compound, space group, case, theory, remark, result, experimental value
pyrite-type PdSb2, -, -, optB88-vdW, -, lowest zone-center optical phonon frequency (negative if imaginary) 57.20 cm⁻¹, -
ZrSn2S6, -, 2D sheet, LAK, -, conduction band minimum below the vacuum level 5.55 eV, -
HfPdSi, No. 62, -, PBEsol, -, average volume per atom 15.7 Å3/atom, volume = 16.05 Å³/atom (diffraction)
InGaAlP3, P3m1, -, GFN1-xTB (tight binding), -, K0 71 GPa, -
Sr2HfNbO6, No. 87, -, PBEsol, -, density 6.837 g/cm^3; average nearest-neighbor distance ⟨dNN⟩ 2.144 Å; lattice parameter a 5.680 Å; lattice parameter c 8.169 Å; average nearest-neighbor distance at the 6-coordinate Nb site 2.017 Å, -
Li2PdO2, No. 71, +2% (100) biaxial strain, PBE, -, calculated minimum direct energy gap 1.638 eV, -
WCrO6, No. 11, -, rev-vdW-DF2, doubtful, calculated band gap Eg 0.99 eV, -
Be5CoO6, Cm, -, r2SCAN, not the ground state; doubtful: it includes the strain energy of another functional's geometry, E_f -2.57 eV per atom, -